Simulation summary

When MgHgZn3S3Te2 [Cm] is calculated with PBEsol (remark: doubtful), the average electronic part of the relative permittivity is 7.875 and the long-wavelength index of refraction (isotropic average) is 2.806.
We ran PET-OMat-S (machine-learned potential) on LaTi2Ge4 (lanthanum titanium germanide) [I4/mmm] and found that its cell volume per atom is 18.8 Å³/atom.
We ran LDA (VWN) on NbMnGa [I4mm] and found that its density of states within about 0.2 eV of the Fermi energy is 1.152 states/eV per atom, its Fermi-surface average of v_F is 1.883 10⁵ m/s and its largest atomic spin magnetic moment is 0.000 Bohr magnetons.
We ran LDA on CuC2N3 (copper(I) dicyanamide) [Cmcm] ((010) in-plane biaxial strain of +1%) (remark: doubtful: it relaxed to a cell whose proportions differ from the given one's by over 8%) and found that its lowest zone-center optical phonon frequency (negative if imaginary) is 13.64 cm^-1.
When TiNbZn2 [P4/mmm] (+2% uniaxial strain along [100], other dimensions held) is calculated with r2SCAN (remark: without LO-TO splitting), the highest-frequency Γ mode without LO–TO splitting is 285 cm^-1.
We ran r2SCAN on the Ti-Ni-Zn compound Ti3Ni2Zn3 [P-62m] (keeping the Ti3Ni2Au3 lattice) and found that its density of states within about 0.2 eV of the Fermi energy is 0.789 states/eV per atom.
When SrCaC2O6 (Pmc21) is measured, the volume is 12.24 Å³/atom (diffraction). We ran HSE06 on SrCaC2O6 [R-3] and found that its cell volume per atom is 13.4 Å³/atom.
We ran PBEsol on Sc2N (scandium nitride) [P63mc] and found that its room-temperature resistivity is 35.1 μΩ-cm.
We ran SevenNet-0 (machine-learned potential) on La3SnO [Pm-3m] and found that its longitudinal sound speed in the polycrystalline material is 3.494 km/s, its polycrystalline shear wave velocity is 1.427 km/s and its Debye temperature from elastic constants is 162.2 K.
When MgZn4SSe4 [I-4m2] (uniaxial strain ∥ [001]: -1%) is calculated with HSE06, the calculated VBM–CBM gap is 2.70 eV.
We ran HSE06 on Cd2Hg3S3Se2 [Imm2] and found that its calculated direct gap E_g,dir is 0.728 eV and its direction-averaged hole mass m_h (harmonic mean) is 0.183 m_0.
When YCuP2 (yttrium copper phosphide) [I-4m2] is calculated with PET-OMat-S (machine-learned potential), the ΔE_f is -0.83 eV per atom.